Q: What does mBEEF give for a neutral Zr vacancy in Zr2In9 (P-3) (33-atom cell, In-rich) (remark: doubtful: it includes the strain energy of another functional's geometry)?
A: The E_f is -0.03 eV.

Task: estimate the r2SCAN+D3(BJ)-ATM result for a Ba_La center in La2Pt3GaSi4 (C222, #21) (sublattice concentration 1/6).
Answer: N(E) within ~0.4 eV of EF 0.329 states/eV per atom

Q: What does r²SCAN give for ordered PbSe0.5Te0.5 (P4/nmm, #129)?
A: The atomic volume is 32.3 A^3/atom.

Task: estimate the DFT-LDA result for the (110) surface of Au2Ag8Zn (C2/m) (7.8 Å film) (remark: doubtful: it includes the strain energy of another functional's geometry).
Answer: specific surface energy 1.58 J m⁻²

Q: What does GGA-PBEsol give for the (010) facet of Fe2Zr3Si4 (C2/m, #12) (slab thickness = 5.8 Å)?
A: The specific surface energy is 2.36 J m⁻².

Q: What does HSE12s give for a Cd_Zr center in zirconium disilicide (ZrSi2) (C2/c, #15) (sublattice concentration 1/10)?
A: The N(E) within ~0.4 eV of EF is 0.185 states/eV per atom.

Task: estimate the GGA-PBEsol result for the (001) facet of CoNi (C2/m, #12) (slab thickness = 3.8 Å).
Answer: N(E) within ~0.2 eV of EF 1.473 states/eV per atom, DOS spin polarization near EF -78.35 % and largest on-site spin moment 1.752 μ_B

Q: What does HSEsol+SOC give for IrRhSn (Pnma) (remark: doubtful: it includes the strain energy of another functional's geometry)?
A: The excess enthalpy over a mechanical mixture of Pnma Rh2Sn and Pnma Ir2Sn is 0.371 meV per atom.

Q: What does HSE give for a neutral In vacancy (site 2 of 4) in In2PAs (Cc) (32-atom cell)?
A: The computed largest eigenvalue gap in the neighborhood of the Fermi level is 0.786 eV and the computed occupied-unoccupied gap is 0.000 eV.

Q: What does r²SCAN give for Cs2AgAs (Cmcm, #63)?
A: The cell parameter a is 11.18 Å, the unit-cell parameter b is 8.195 Å and the lattice parameter c is 6.460 Å.

Q: What does HSE give for Rb2VF2Br4 (I4/mmm, #139)?
A: The computed bandgap energy is 2.38 eV.

Q: What does PET-OMAD-S (machine-learned potential) give for the (010) facet of zinc monoselenide (ZnSe) (Pmmn, #59) (slab thickness = 12.3 Å)?
A: The specific surface energy is 0.21 J m⁻².
When ZnSe (F-43m) is measured, the surface energy is 0.6 J/m² ((110) face, fracture energy, fracture experiments).

Q: What does DFT-LDA give for the (001) facet of IrNiO4 (P2/c, #13) (slab thickness = 5.0 Å) (remark: doubtful: it includes the strain energy of another functional's geometry)?
A: The specific surface energy is 1.68 J m⁻².

Q: What does GGA-PBEsol give for a (110)-oriented slab of W3GeSi5 (thickness ~9 Å, Sn replacing the outermost Ge atoms)?
A: The N(E) within ~0.2 eV of EF is 0.518 states/eV per atom.

Task: estimate the Hartree-Fock result for a V_Ga⁰ center in CsGaSe2 (C2/c, #15) (32 atoms per supercell).
Answer: total spin magnetic moment of the cell 1 μ_B and largest on-site spin moment 0.352 μ_B

Q: What does GGA-PBEsol give for a (110)-oriented slab of CoPt5 (~8 Å slab cut parallel to {100} of the cubic parent structure, with Ni occupying the outermost Co sites)?
A: The magnetic moment per atom is 0.40 μ_B/atom.

Q: What does BEEF-vdW give for the (010) facet of Y6As5Bi (C2/m, #12) (slab thickness = 18.6 Å) (remark: doubtful: it includes the strain energy of another functional's geometry)?
A: The specific surface energy is 1.42 J m⁻².

Q: What does HSE give for a V_Na⁰ center (site 2 of 2) in Na3BrI2 (Immm, #71) (30-atom cell, chemical potentials of the pure elements) (remark: doubtful: it includes the strain energy of another functional's geometry)?
A: The E_f is 4.31 eV.

Task: estimate the HSE result for the (110) surface of HfZr2Cu (P4/mmm) (6.7 Å film).
Answer: N(E) within ~0.2 eV of EF 1.101 states/eV per atom

Q: What does r²SCAN give for the (110) facet of double perovskite CaHe2ZrF6 (slab thickness = 12.1 Å)?
A: The specific surface energy is 0.57 J m⁻².

Q: What does GGA-PBEsol give for a Mn_Au center in blue gold (AuIn2) (sublattice concentration 1/8) (remark: doubtful: a missing or small moment may come from starting with too little spin, or none)?
A: The ΔE_sub is 2.01 eV.

Q: What does r2SCAN+SOC give for the (110) facet of ordered Ba1.5Ca0.5Mg (P4/mmm, #123) (slab thickness = 9.0 Å)?
A: The work function Φ is 2.50 eV.

Q: What does DFT-LDA give for ScSbSe2Te (Cm)?
A: The directionally averaged hole effective mass (harmonic mean) is 0.420 m0.

Task: estimate the r2SCAN+rVV10 result for Pt2Sn2MoWS12 (C2, #5).
Answer: ΔHf -0.51 eV/atom

Task: estimate the HSE result for a V_La⁰ center in LaCr2Si2C (P4/mmm, #123) (24-atom cell, chemical potentials of the pure elements) (remark: doubtful: it includes the strain energy of another functional's geometry).
Answer: E_f 0.36 eV

Q: What does EAM (force field) give for Pt2AuCuPd4 (I4/mmm)?
A: The K0 is 218 GPa.

Q: What does BLYP give for Cs2LiAlCl6 (P-3m1, #164) (remark: doubtful: it includes the strain energy of another functional's geometry)?
A: The ΔHf is -2.02 eV/atom.

Task: estimate the LDA (VWN) result for the (110) surface of YAg2Al (Fm-3m) (11.9 Å film) (remark: doubtful: it includes the strain energy of another functional's geometry).
Answer: specific surface energy 1.35 J m⁻²

Task: estimate the HSE result for Ni2SnSb (P-6m2, #187).
Answer: N(E) within ~0.4 eV of EF 0.374 states/eV per atom

Task: estimate the HSE06@PBE result for a 2D slab of 2H-stannic sulfide (layer count 5).
Answer: computed lowest direct bandgap 2.567 eV
When bulk SnS2 (P-3m1) is measured, the smallest direct gap is 2.88 eV (optical measurement).

Q: What does evGW0@r2SCAN give for a neutral Se interstitial in YTlSeTe (P-6m2) (32-atom cell)?
A: The computed largest eigenvalue gap in the neighborhood of the Fermi level is 1.359 eV and the computed occupied-unoccupied gap is 1.359 eV.

Q: What does r²SCAN give for Nb10Ga6C (P-31m)?
A: The N(E) within ~0.4 eV of EF is 0.515 states/eV per atom.